Simulation summary

When YSc$_{2}$Ga$_{3}$N$_{6}$ (yttrium scandium gallium nitride) in #5 (biaxially strained by +1% in the (010) plane) is calculated with PBEsol, the hole eff. mass (directional harmonic avg.) is 0.411 m₀, the E$_{strained}$ − E$_{unstrained}$ is 2.664 meV atom⁻¹ and the mean in-plane stress (negative in compression) is 4.043 GPa.
When HfSi7C8 in P3m1 is calculated with AM05, the hole eff. mass (directional harmonic avg.) is 0.825 m₀.
We ran PW91 on a sheet of ZnSnBr6 (+2% biaxial strain in its plane) (remark: doubtful) and found that its hole eff. mass (directional harmonic avg.) is 3.624 m₀.
Experiment gives CuCrO2 (R-3m) an ordered moment of 2.8 μB (for Cr, give or take 0.2, the largest moment of an elliptical helix, at 5 K, by neutron diffraction, on a single crystal). We ran PBE on CuCrO2 in R-3m (remark: not the ground state) and found that its hole eff. mass (directional harmonic avg.) is 2.713 m₀ and its largest on-site spin moment is 2.844 Bohr magnetons.
When MgCd$_{2}$HgTe$_{4}$ (magnesium cadmium mercury telluride) in #8 (ε_[001] = -1.2%, uniaxial) is calculated with PBEsol, the hole eff. mass (directional harmonic avg.) is 0.163 m₀, the E$_{strained}$ − E$_{unstrained}$ is 0.621 meV atom⁻¹ and the σ (uniaxial, tension positive) is -0.450 GPa.
We ran PW91 on a two-dimensional structure of PbI$_{2}$ (lead iodide) and found that its hole eff. mass (directional harmonic avg.) is 1.348 m₀ and its average in-plane Young's modulus Y$_{2D}$ is 13.66 N/m.
We ran PBE on MgZn$_{4}$S$_{5}$ (magnesium zinc sulfide) in #160 and found that its hole eff. mass (directional harmonic avg.) is 0.446 m₀.
We ran r2SCAN on tetragonal BiOBr in P4/nmm (+0.8% biaxial strain in the (001) plane) and found that its hole eff. mass (directional harmonic avg.) is 1.017 m₀.